Simulation summary

compound & symmetry & system & expt. & theory & remark & result \\
\hline
MoNi$_{2}$Al$_{3}$ & P4/mmm, No. 123 & - & - & PET-OMat-S (machine-learned potential) & - & V/N 13 Å^3/atom \\
baddeleyite-type NbNO & P21/c & - & NbNO (P21/c): band gap 2.1 eV (film) & HSE & - & theoretical energy band gap 2.8 eV \\
MgZnCd$_{2}$S$_{3}$Se & Cm, No. 8 & - & - & DFT-LDA & - & hole conductivity effective mass (directional harmonic mean) 0.305 m₀ \\
Bi & I4/mmm & - & Bi (phase not stated): band gap 0.8 eV (monolayer, planar honeycomb bonded to SiC(0001), topologically nontrivial gap) & mBEEF & doubtful: it relaxed to a cell whose proportions differ from the given one's by over 8% & theoretical energy band gap 0.0 eV \\
potassium hexafluoroarsenate & R$\bar{3}$, No. 148 & -1.5% uniaxial strain along [0001] & - & HSE06+BSE & - & exciton binding energy (lowest direct state) 3.602 eV; spectral position of the lowest-energy bright exciton 5.780 eV; 589 nm refractive index with excitonic contributions included 1.480 \\
CoRh3Se8 & R-3m & - & - & r2SCAN+rVV10 & - & E$_{f}$ -0.4 eV per atom \\
V2MoO8 & Cmm2 & - & - & GGA-PBEsol & without LO-TO splitting & top zone-centre optical mode 970 cm^-1 \\
Ti$_{3}$SnH & Pm$\bar{3}$m, No. 221 & - & - & GGA-PBEsol & - & theoretical energy band gap 0.0 eV \\
AuCu$_{5}$Sn$_{2}$ & I4/mmm, No. 139 & - & - & r2SCAN+SOC & - & V/N 15 Å^3/atom \\
AlIn$_{2}$B$_{2}$As$_{5}$ & Cm, No. 8 & - & - & r²SCAN & - & hole conductivity effective mass (directional harmonic mean) 0.125 m₀; highest Γ-point phonon frequency of the simulation cell 592.1 cm^-1; mixing energy relative to Al$_{3}$B$_{2}$As$_{5}$ and In$_{3}$B$_{2}$As$_{5}$ in the Imm2 structure 1.474 meV atom⁻¹ \\
SnPb$_{5}$Si$_{2}$ & I$\bar{4}$, No. 82 & - & - & r2SCAN+SOC & - & DOS within ~0.4 eV of E$_{F}$ 0.153 states/eV per atom \\
CsKCa2P2 & P4mm & - & - & TASK & - & hole conductivity effective mass (directional harmonic mean) 0.994 m₀ \\
Mg2CdZnO4 & P-4m2 & - & - & GW (G₀W₀@r2SCAN) & - & theoretical energy band gap 3.2 eV \\
MgO2 & Pa-3 & - & - & MACE-MPA-0+D3(BJ) (machine-learned potential) & - & V/N 10 Å^3/atom \\
Ga$_{2}$Al$_{3}$P$_{3}$As$_{2}$ & Imm2, No. 44 & at 2 GPa & - & PET-OMat-S (machine-learned potential) & - & V/N 21 Å^3/atom \\
MgZnSeS & P1, No. 1 & +2.4% biaxial strain in the (001) plane & - & GGA-PBEsol & - & ΔE vs. the undeformed cell 6.858 meV atom⁻¹; average of the two in-plane principal stresses (tension taken as positive) 2.081 GPa \\
LaYO3 & P3m1 & 1 + 1 superlattice & - & GGA-PBEsol & - & mean phonon thermal conductivity κ$_{ph}$ at a temperature of 300 K 4.964 W m⁻¹ K⁻¹; κ$_{L}$ perpendicular to c at 300 K 4.908 W m⁻¹ K⁻¹; κ$_{L}$,c(300 K) 5.077 W m⁻¹ K⁻¹; Tr(κ$_{L}$)/3 at 300 K with zero isotopic mass variance 4.965 W m⁻¹ K⁻¹ \\
Ag$_{2}$HgGeS$_{4}$ & I$\bar{4}$2m, No. 121 & -2% biaxial strain in the (001) plane & - & HSE & - & V/N 23 Å^3/atom \\
La$_{2}$Ag$_{6}$AlGa$_{3}$ & P$\bar{6}$m2, No. 187 & on the lattice of Sr2Ag6AlGa3 & - & PET-OMat-S (machine-learned potential) & without LO-TO splitting & top zone-centre optical mode 263 cm^-1 \\
orthorhombic copper germanium selenide & - & - & Cu2GeSe3 (Cc): volume 21.48 Å³/atom (293 K, diffraction) & HSE & - & V/N 22 Å^3/atom \\
Sn3SeTe2 & P-3m1 & - & - & r²SCAN & - & elastic stiffness coefficient c$_{44}$ 47.08 GPa; Hill-averaged Poisson ratio 0.234; longitudinal wave speed c$_{L}$ in a polycrystal 3.738 km/s; transverse acoustic velocity v$_{T}$ in polycrystalline form 2.201 km/s; Debye temperature derived from elastic moduli 232.5 K \\
AgHg$_{2}$InSe$_{2}$S$_{2}$ & Cm, No. 8 & - & - & PET-MAD-S 1.6 (machine-learned potential) & - & lowest optical-branch frequency at the BZ center (negative for an imaginary mode) 11.36 cm^-1 \\
CaSnTeO6 & P312 & - & - & GGA-PBEsol & - & theoretical energy band gap 2.7 eV \\
cesium hexachloropalladate(IV) & Fm$\bar{3}$m, No. 225 & - & highest zone-centre phonon 338 cm⁻¹ (powder, far-infrared ATR peak) & GGA-PBEsol & without LO-TO splitting & top zone-centre optical mode 338 cm^-1 \\
LuTaN$_{2}$ & P6$_{3}$/mmc, No. 194 & - & - & PET-MAD-S 1.6 (machine-learned potential) & - & incompressibility 245 GPa \\
ZrNi$_{2}$P$_{2}$ & I4/mmm, No. 139 & - & - & SCAN & - & DOS within ~0.2 eV of E$_{F}$ 0.344 states/eV per atom \\
TaW$_{3}$ & Immm, No. 71 & - & - & r2SCAN+SOC & - & V/N 16 Å^3/atom \\
Na$_{2}$YScTe$_{4}$ & P2/m, No. 10 & - & - & GGA-PBEsol & doubtful & ε$_{∞}$ (isotropic average) 8.637; long-wavelength index of refraction (isotropic average) 2.939 \\
Nb$_{2}$In & I4/mmm, No. 139 & - & - & SevenNet-0 (machine-learned potential) & - & lowest optical-branch frequency at the BZ center (negative for an imaginary mode) 127.5 cm^-1 \\
BeCd$_{3}$S$_{2}$Se$_{2}$ & R3m, No. 160 & +0.5% biaxial strain in the (10-10) plane & - & GGA-PBEsol & doubtful & ε$_{∞}$ (isotropic average) 6.790; long-wavelength index of refraction (isotropic average) 2.606 \\
In$_{5}$PAs$_{2}$Sb$_{2}$ & Imm2, No. 44 & +1.2% shear strain between [100] and [001] & - & PET-MAD-S 1.6 (machine-learned potential) & - & ΔE vs. the undeformed cell 0.457 meV atom⁻¹; shearing stress (τ) 0.388 GPa \\
Cu$_{2}$RhAl$_{3}$ & Cmmm, No. 65 & - & - & PET-OMat-S (machine-learned potential) & - & shear modulus (VRH average) 50.75 GPa; VRH Young's modulus 135.6 GPa; Hill-averaged Poisson ratio 0.336; longitudinal wave speed c$_{L}$ in a polycrystal 5.651 km/s; transverse acoustic velocity v$_{T}$ in polycrystalline form 2.808 km/s; Debye temperature derived from elastic moduli 395.3 K \\